Calculated properties

[HSE06 hybrid DFT] ZrPd5In (space group P4/mmm): theoretical energy band gap = 0.00 eV
[DFT (PBEsol)] Na2ScTiO4 (space group P2/m), using the Na2ScCrO4 cell parameters: theoretical energy band gap = 0.00 eV
[SCAN+rVV10] Y2AuZn (space group Fm-3m): theoretical energy band gap = 0.00 eV
[HSE06 hybrid DFT] BeCdZnSe3 (space group Imm2), -3.6% uniaxial strain parallel to [010]: theoretical energy band gap = 2.25 eV
[BEEF-vdW] Hf4FeCuP2 (space group Pm), +3% uniaxial strain along [001]: theoretical energy band gap = 0.00 eV
[HSE06+D3(BJ)] C10H5ClF2As2OS (space group P-1): theoretical energy band gap = 2.71 eV
[DFT (PBEsol)] defect chalcopyrite manganese gallium selenide, +1% [001] uniaxial strain, lateral dimensions fixed: theoretical energy band gap = 0.62 eV; vs observed: unstrained MnGa2Se4 (defective chalcopyrite, I-4): band gap 2.67 eV (single crystal, 0 K, temperature-dependent optical absorption)
[HSE06 hybrid DFT] In3Sb2As (space group I4/mmm), +1.6% uniaxial strain parallel to [110]: theoretical energy band gap = 0.00 eV
[HISS] MgVN2 (space group R-3m), (10-11)-layered antiferromagnetic order (remark: doubtful: the run may have ended in a false, metastable or unconverged electronic or spin state): theoretical energy band gap = 1.33 eV
[HSE06 hybrid DFT] BaCaAl2O5 (space group Cm), using the SrCaAl2O5 cell parameters: theoretical energy band gap = 4.28 eV
[DD-r²SCANH] carbonyl sulfide (space group R3m), +2% (10-10) biaxial strain, out-of-plane dimension fixed: theoretical energy band gap = 8.75 eV
[r²SCAN+D3(BJ)-ATM] hexaiodobenzene (space group P2_1/c), -1.5% biaxial strain parallel to (001): theoretical energy band gap = 1.23 eV